DFT results

r²SCAN predicts that Ir₃Cu₂Zn₃ (space group Immm, orthorhombic) has a cell volume per atom of 13.2 Å^3/atom.

WC predicts that Ba2Al2O5 (space group P4/mmm) has a cell volume per atom of 13.3 Å^3/atom.

LDA predicts that YScTe (space group P4/nmm, tetragonal) has a cell volume per atom of 23.3 Å^3/atom.

r²SCAN+D3(BJ)-ATM gives C3H5N9 (space group P-1) (+3% biaxial strain in the (001) plane) an average electron effective mass of 2.45 m₀.

r²SCAN predicts that Cu₆InGe (space group P4/mmm, tetragonal) has a DOS within ~0.2 eV of EF of 0.283 states/eV per atom.

PBEsol predicts that vanadium monoarsenide (space group I4₁md, tetragonal) has a bulk modulus B of 166 GPa.

vdW-DF2 gives Sr₂PdLi (space group P4/mmm, tetragonal) an elastic constant C13 of 13.63 GPa, an elastic constant C33 of 29.30 GPa, an elastic constant C44 of 11.11 GPa, a Poisson's ratio (Voigt–Reuss–Hill average) of 0.272, a polycrystalline longitudinal elastic wave velocity vl of 3.254 km s⁻¹ and an isotropic aggregate VS of 1.821 km s⁻¹.

LDA gives Hf4FeCu3 (space group P4/mmm) a magnetic moment per atom of 0.05 μB/atom.

HSEsol gives MnFe₈Co₃Ni₄ (space group P4mm, tetragonal) a DOS within ~0.4 eV of EF of 0.462 states/eV per atom, a degree of spin polarisation around EF of -58.36 % and a maximum atom-resolved spin moment of 3.408 Bohr magnetons.

r²SCAN gives Ag₂MgSiS₂Se₂ (space group C2, monoclinic) an average electron effective mass of 0.21 m₀.

HSE06 predicts that Fe₄C₂AsSe (space group P6̄m2, hexagonal) (remark: doubtful: it relaxed to a cell whose proportions differ from the given one's by over 8%) has an E_form of 0.46 eV/atom.

HSE06+D3 predicts that GeI₃ (space group R3̄, rhombohedral) (pressure: 8 GPa) has a cell volume per atom of 30.4 Å^3/atom.

PET-OMat-S (machine-learned potential) predicts that Mn₃Cu₂Ag₃ (space group Immm, orthorhombic) has a lowest optical-branch frequency at the BZ center (negative for an imaginary mode) of 79.27 1/cm.

Experimentally, Ta0.6W0.4 (alloy, Im-3m) has a Young's modulus of 290 GPa (polycrystal, powder metallurgy, read from smoothed curve). EAM (force field) predicts that Ta₃W₂ (space group I4/mmm, tetragonal) has a Voigt–Reuss–Hill shear modulus of 94.17 GPa, a Young's modulus (Voigt–Reuss–Hill average) of 248.4 GPa, an elastic constant C11 of 323.3 GPa, an elastic constant C12 of 179.8 GPa, an elastic constant C13 of 180.2 GPa and an elastic constant C33 of 332.2 GPa.

r²SCAN+D3(BJ) gives C₃H₆Cl₆Si₃ (space group P1̄, triclinic) (pressure: 0.5 GPa) a d_max from Si to its first coordination shell of 2.066 angstrom and a change in cell volume of -4.938 %.

HSE06 predicts that Nb₄AlSn (space group I422, tetragonal) has a cell volume per atom of 18.4 Å^3/atom.

rVV10 gives Ni7Ge (space group Fm-3m) (remark: doubtful: it includes the strain energy of another functional's geometry) an E_form of -0.08 eV/atom.

vdW-DF-cx gives C₈H₆N₂O₂Te₄ (space group P1̄, triclinic) (pressure: 1.5 GPa) a computed band gap Eg of 0.00 eV.

r²SCAN+D3(BJ) predicts that ordered Zr₀.₂₅Ti₀.₇₅Se₃ (space group Cm, monoclinic) (uniaxial [100] strain of +1%) has a cell volume per atom of 22.3 Å^3/atom.

mBJ gives CuAu-ordered InGaP2 (space group P-4m2) (-2.4% biaxial strain in the (001) plane) a directionally averaged hole effective mass (harmonic mean) of 0.279 m₀.

HSE06 gives InTaO4 (space group Cmcm) (-1.6% biaxial strain in the (001) plane) a computed band gap Eg of 4.64 eV.

Experiment gives IrO2 (P42/mnm) a volume of 10.68 Å³/atom (diffraction). HSE06 predicts that IrO2 (space group Pa-3) has a cell volume per atom of 9.5 Å^3/atom.

r²SCAN predicts that RbMgCuTe2 (space group I-4m2) has a bulk modulus B of 25 GPa.

Experimentally, unstrained C8H7BrO2 (P-1) has a volume of 10.70 Å³/atom (173 K, diffraction). PET-OMAD-S+D3(BJ) (machine-learned potential) predicts that C₈H₇BrO₂ (space group P1̄, triclinic) (-2% isotropic strain within the (001) plane) has a cell volume per atom of 9.9 Å^3/atom.

vdW-DF3-opt2 predicts that MgTaPtAu (space group I-4m2) (remark: doubtful: it includes the strain energy of another functional's geometry) has a relative energy vs. P4mm ordering of 9.306 meV atom⁻¹.

PET-MAD-S 1.6 (machine-learned potential) gives BaSrPdAg₃Ga₄ (space group I2₁2₁2₁, orthorhombic) (uniaxial [001] strain of +4.5%) a strain energy of 5.224 meV atom⁻¹ and a σ (uniaxial, tension positive) of 1.584 GPa.

optB88-vdW gives Sr₂GeS₃ (space group C2/c, monoclinic) (in the Sr₂SnS₃ lattice) an average electron effective mass of 0.75 m₀.

SevenNet-l3i5 (machine-learned potential) gives ZrSiS₄ (space group I4₁/a, tetragonal) a lowest optical-branch frequency at the BZ center (negative for an imaginary mode) of 82.32 1/cm.

EAM (force field) gives Au (space group Fm-3m) (+2.4% uniaxial strain along [110]) a strain energy of 1.993 meV atom⁻¹ and a σ (uniaxial, tension positive) of 1.468 GPa.

SCAN gives BaCrF₆ (space group Fm3̄m, cubic) (in the SrCrF₆ lattice) a magnetic moment per atom of 0.25 μB/atom.

LDA predicts that WMo₂S₆ (space group P6̄m2, hexagonal) has a cell volume per atom of 17.4 Å^3/atom.

PBEsol predicts that Be3HgS4 (space group P-43m) has a computed band gap Eg of 2.32 eV.